Formula  Symmetry  Case  Theory  Remark  Result  expt.
ThCo2Sn2  No. 129  -  r2SCAN meta-GGA  -  shear modulus G 39 GPa; tensile modulus 103 GPa  -
Ba3ZnTa2O9  No. 164  -  r2SCANh  -  theoretical minimum direct energy gap 5.01 eV; density 7.97 g/cc; formation energy ΔEcp relative to the most competing phases -47 meV/atom  density 7.92 g/cm³ (1:2 ordered hexagonal perovskite, theoretical density from lattice parameters)
Pt2HfIn  Fm-3m  -  Meep, on r2SCAN  -  ER of the wire-grid polarizer (WGP) at 365 nm 28.2 dB; wire-grid transmission for the passed polarisation at 365 nm 66 %  -
Ca2YAu3  No. 63  spin-orbit: if heavy  the bands' velocities (r2SCAN, with PBEsol's spin-orbit correction)  -  unscreened plasma frequency (r2SCAN, spin-orbit corrected where applicable) 3.40 eV  -
Ta5Se2  I4/mmm  -  vdW-DF-cx  -  density 13.70 g/cc; formation energy ΔEcp relative to the most competing phases 3 meV/atom; Fermi-level density of states 0.61 per eV per atom  -
CdP4  P21/c  -  HSE06 hybrid DFT  -  κ_lat (a axis, 300 K, HSE06 BTE) 0.56 W m-1 K-1; κ_lat along the b axis at 300 K from the phonon Boltzmann equation in HSE06 1.31 W m-1 K-1; lattice part of the thermal conductivity parallel to c at 300 K (Boltzmann transport theory, HSE06 hybrid DFT) 1.15 W m-1 K-1; phonon mean free path at 50% cumulative lattice thermal conductivity at 300 K (BTE, HSE06) 2.4 nm; Tr(κL)/3 of the isotope-pure crystal at 300 K from the phonon Boltzmann equation with HSE06 1.01 W m-1 K-1; relative weight of the four-phonon channel in the scattering of phonons that carry heat, from HSE06-based Boltzmann transport at 300 K 23.9 %  -
coesite (SiO2)  No. 15  -  r2SCAN+rVV10  -  atomic volume 11.3 A^3/atom  volume 11.38 Å³/atom (diffraction)
Li2Co(CO3)2  No. 43  -  r2SCAN+U  -  formation energy from the elements -1.79 eV/atom  -
GeSb2Se4  No. 160  -  vdW-DF-cx  -  density 5.94 g/cc; formation energy ΔEcp relative to the most competing phases 19 meV/atom  -
YSb3Te6  P21/m  (100) surface  r2SCAN+rVV10  -  surface formation energy 0.28 J m-2  -
Tl4V2O7  P-3m1  -  HSE06 hybrid DFT  -  theoretical band gap Eg 3.44 eV  -
SrCa3Mg4Si8O24  No. 3  (110)-oriented surface  r2SCAN+rVV10  -  surface formation energy 1.42 J m-2  -
Mg3MnO4  No. 139  -  r2SCAN+U  -  maximum on-site magnetic moment 4.16 Bohr magnetons; magnetisation μ0M 0.00 T; energy of the lowest non-ferromagnetic order relative to the ferromagnetic state -48 meV per magnetic atom  -
K2TiTeS2  No. 63  -  r2SCAN+rVV10  -  theoretical minimum direct energy gap 0.88 eV  -
TiNiSi-type MnCoSi  -  -  r2SCAN+DMFT at 600 K with a fixed double counting  -  DMFT-calculated visible light transmission (VLT) through a 10 nm metal layer 28 %; paramagnetic gap from the DMFT optics calculation 0.0 eV; DMFT optical spectral weight below 0.5 eV relative to band theory 96 %; optical absorption coefficient α at λ = 5000 nm (DMFT) 22.0 per μm; 5000 nm optical reflectivity within DMFT 80 %; solar-weighted absorptance of a smooth, flat surface from dynamical mean-field theory 45.1 %  -
ZnSe2  No. 113  -  QSGW  -  theoretical band gap Eg 2.76 eV  -
Rb2HfS4  Pbca  -  r2SCAN+rVV10  -  net magnetization 0.00 μB per atom  -
Ag8SiS6  Pna21  -  an optimally tuned hybrid (PBE-based, with a spin-orbit correction)  -  theoretical Eg,dir − Eg,fund (OT hybrid functional) 0.00 eV  -
Ca7Tl3O2  No. 65  (010)-oriented surface  r2SCAN+rVV10  -  work function Φ 3.20 eV  -
Cu3In  Pmmn  -  r2SCAN meta-GGA  -  theoretical band gap Eg 0.00 eV  -
BiTiNbO6  No. 1  (1-11)-oriented surface  r2SCAN+rVV10  -  surface formation energy 0.78 J m-2  -
Ca3Pd2Ga2  No. 57  wavelength: 633, thickness: 10  PBEsol, from the optical spectrum  -  plasma frequency of the Drude term 2.30 eV  -
Zr2NbSi2  No. 127  (111)-oriented surface  r2SCAN meta-GGA  -  work function Φ 4.11 eV  -
BaZnOSe  No. 63  -  r2SCAN meta-GGA  -  formation energy from the elements -1.99 eV/atom  -
MgAl2GeN4  No. 121  -  Boltzmann equation in r2SCAN  -  proportion of κL due to wave-like phonon tunnelling at 300 K (Boltzmann equation, r2SCAN) 0.00 %; ratio of maximum to minimum directional lattice thermal conductivity at 300 K from the Boltzmann transport equation with the r2SCAN functional 1.04; smallest principal value of the lattice thermal conductivity tensor at 300 K from the Boltzmann transport equation with r²SCAN 89.98 W m-1 K-1; r2SCAN BTE mode-averaged phonon linewidth normalized by frequency at 300 K 0.30 %; average lattice thermal conductivity at 300 K (r2SCAN) 92.4 W m-1 K-1  -
KZnPO4  Pna21  -  r2SCAN meta-GGA  -  formation energy from the elements -2.31 eV/atom  -
Ti3V2Si3  No. 193  -  r2SCAN meta-GGA  -  formation energy from the elements -0.80 eV/atom  -
La2InTe  No. 63  -  r2SCAN meta-GGA  without scattering by electrons; metallic, and in good metals electrons carry most of the heat; the lattice part leaves out scattering by electrons, so may be too high  aa component of the lattice thermal conductivity tensor at 300 K (BTE with r2SCAN force constants) 8.22 W m-1 K-1; r2SCAN lattice thermal conductivity κL in the b direction at 300 K from the phonon Boltzmann equation 2.86 W m-1 K-1; lattice contribution to the c-axis thermal conductivity at 300 K from Boltzmann transport theory at the r2SCAN level 8.37 W m-1 K-1; r2SCAN-BTE orientationally averaged lattice thermal conductivity at 300 K in the isotopically pure limit 6.54 W m-1 K-1; lattice thermal conductivity along the most conductive direction at 300 K (BTE, r2SCAN) 8.37 W m-1 K-1  -
Li8Fe4O11  No. 1  -  r2SCAN+U+rVV10  -  B0 101 GPa  -
Co2ZnSi  No. 123  wavelength: 555, thickness: 200  GGA-PBEsol  -  lowest plasma energy ħω_p over all polarisations 4.22 eV; middle principal plasma frequency normalised by the highest 0.85; R(555 nm) 50 %; plasmonic quality factor −ε1/ε2 at 555 nm 0.02; L* value 77; colour coordinate a* -1  -
ZnGaPS  R3m  -  Boltzmann equation in r2SCAN+rVV10  -  proportion of κL due to wave-like phonon tunnelling at 300 K (Boltzmann equation, r2SCAN) 0.31 %; ratio of maximum to minimum directional lattice thermal conductivity at 300 K from the Boltzmann transport equation with the r2SCAN functional 1.07; smallest principal value of the lattice thermal conductivity tensor at 300 K from the Boltzmann transport equation with r²SCAN 33.13 W m-1 K-1; r2SCAN BTE mode-averaged phonon linewidth normalized by frequency at 300 K 1.16 %; κl,avg (300 K, phonon BTE, r2SCAN) 33.91 W m-1 K-1  -
Fe8In2Sn  No. 12  -  r2SCAN meta-GGA  -  maximum on-site magnetic moment 2.84 Bohr magnetons; magnetisation μ0M 1.57 T; magnitude of the spin polarization at the Fermi level 33 %; energy of the lowest non-ferromagnetic order relative to the ferromagnetic state 64 meV per magnetic atom  -